Simulation summary

According to PET-OMAD-S (machine-learned potential), Ca2Au3Ga (Pmm2) has a volume of 21.5 Å³/atom.
According to HISS, MgZn2Sb2 (C2/m) has a theoretical band gap of 0.00 eV.
According to DFT-PBEsol, AlIn3NP3 (Cm) has a volume of 21.1 Å³/atom.
At the SevenNet-0 (machine-learned potential) level, TaCu3 (Pm-3m) shows a lowest optical phonon at the zone centre (negative if imaginary) of 134.3 cm⁻¹.
At the HSE12 level, Nb4CN3 (P2/m) shows a theoretical band gap of 0.00 eV.
At the PET-OMat-S (machine-learned potential) level, SnGe (P-6m2) (uniaxial strain ∥ [0001]: -1.5%) shows an energy relative to the unstrained cell of 1.871 meV/atom and a uniaxial stress, positive in tension of -1.335 GPa.
At the PET-OMAD-S (machine-learned potential) level, ScPdSn (F-43m) shows a volume of 21.1 Å³/atom.
According to hybrid DFT (HSE06), ZrZn2 (P-62m) has a volume of 17.1 Å³/atom. Experimentally, ZrZn2 (Fd-3m) has a volume of 16.86 Å³/atom (diffraction).
According to PET-OMat-S (machine-learned potential), NiRu3Cu8 (P-3m1) (keeping the Co3NiCu8 lattice) has a lowest optical phonon at the zone centre (negative if imaginary) of 103.8 cm⁻¹.
At the GW (G0W0@r2SCAN) level, CuAu-ordered CuGaS2 shows a theoretical smallest direct gap of 1.326 eV. Measurements on CuGaS2 (chalcopyrite, I-42d) find a band gap of 2.4 eV.
At the PBEsol+D3(BJ) level, SiSbH (R3m) shows a theoretical smallest direct gap of 1.761 eV.
According to DFT (r2SCAN), Pr2Sn2O5S2 (I4/mmm) has a volume of 17.2 Å³/atom.